r2SCAN run on Mn2Ni3Pt3 in Pmmm, no. 47 finished: site moments (Mn) = 3.82 μB
r2SCAN+U run on Tl4MnPu3O12 in Im-3m, no. 229 finished: site moments (Mn) = 4.30 μB, site moments (Pu) = 2.15 μB
r2SCAN run on V2WCr3 in Cmmm, no. 65 finished: site moments (V) = -0.97 μB, site moments (W) = -0.42 μB
r2SCAN run on YNi4Cu in Cmmm, no. 65 finished: site moments (Y) = -0.04 μB
r2SCAN run on triiron aluminide in Immm, no. 71 finished: site moments (Al) = -0.14 μB
r2SCAN+rVV10 run on La2GdSb3 in P-3m1, no. 164 finished: site moments (Gd) = 7.07 μB
r2SCAN run on orthorhombic ytterbium orthoaluminate finished: site moments (Yb) = 0.93 μB
r2SCAN run on LiScUS4 in Imma, no. 74 finished: site moments (U) = 1.89 μB
r2SCAN run on TiFe4Pd in F-43m, no. 216 finished: site moments (Ti) = -1.09 μB, site moments (Fe) = 2.69 μB, site moments (Pd) = 0.31 μB
r2SCAN+U run on SnTaV2O8 in Cmmm finished: site moments (V) = 1.25 μB
r2SCAN run on Ba8SrGa2 in C2/m, no. 12 finished: site moments (Sr) = 0.08 μB, site moments (Ga) = 0.11 μB
r2SCAN run on Y2In in Pnma, no. 62 finished: site moments (In) = -0.03 μB
r2SCAN run on YCo2Al in Pmma, no. 51 finished: site moments (Y) = -0.05 μB
r2SCAN run on CrAu14In in Amm2 finished: site moments (Cr) = 3.86 μB
r2SCAN run on FeNi3 in P63/mmc, no. 194 finished: site moments (Fe) = 3.17 μB, site moments (Ni) = 0.81 μB [measured: FeNi3 (Pm-3m): ordered moment = 2.75 μB (for Fe, neutron diffraction); FeNi3 (phase not stated): ordered moment = 0.62 μB (for Ni, chemically ordered, neutron diffraction plus magnetization)]
r2SCAN+rVV10 run on NiMnSnSe3 in P21/m, no. 11 finished: site moments (Ni) = -0.52 μB, site moments (Mn) = 4.21 μB